formula & space group & case & observed & method & remark & magnetic moment [μB per atom] \\
\hline
Au₂NpGe₂ & I4/mmm & - & - & OFR2 & not the ground state & 0.8 \\
Co₈AgNiPt₂ & P2/m & uniaxially strained by -1% along [010] & - & DFT (PBEsol) & - & 1.3 \\
Al₂MnTa & P4/mmm & - & - & DFT-LDA & - & 0.4 \\
FeMnGe & Pmmn & +0.8% (001) biaxial strain & - & SCAN+rVV10 & - & 1.8 \\
Ru₂CeAs₂ & I4/mmm & - & saturation moment per atom = 0.234 μB (powder, in a saturating field, along c, 2 K, high-field magnetisation along the easy axis) & DFT (r2SCAN) & - & 0.1 \\
Ni₄PdCo₂Pt & Pmmm & +1% [100] uniaxial strain, lateral dimensions fixed & - & MS-PBEl & doubtful: the cells may be in different spin or electronic states, so their differences needn't come from the stated change & 1.0 \\
MnCuRbTe₂ & I-4m2 & - & - & DFT (r2SCAN) & - & 1.0 \\
Ni₇V & Fm-3m & +3% biaxial strain in (001), no Poisson relaxation & - & DFT-LDA & - & 0.1 \\
CdCr2VO6 & R3 & +2% uniaxial strain along [11-20] & - & hybrid DFT (HSE06) & - & 0.7 \\
TiCaF₅ & Immm & - & - & DFT (PBEsol) & not the ground state; doubtful: it relaxed to a cell whose proportions differ from the given one's by over 8% & 0.0 \\
In₂Pd₄GdMg & R-3m & - & - & LDA (VWN) & - & 0.9 \\
CoW₅ & Cmmm & uniaxially strained by -2.25% along [100] & - & DFT (PBEsol) & - & 0.3 \\
Co2PtCu4 & Imm2 & - & - & DFT (PBEsol) & - & 0.5 \\
Al₂Fe₇ & P-3m1 & - & - & DFT (r2SCAN) & - & 1.9 \\
GaCr & Pm-3m & uniaxially strained by +1.6% along [111] & - & DFT (r2SCAN) & - & 0.0 \\
RhCo4 & I4/m & - & - & BEEF-vdW & - & 1.5 \\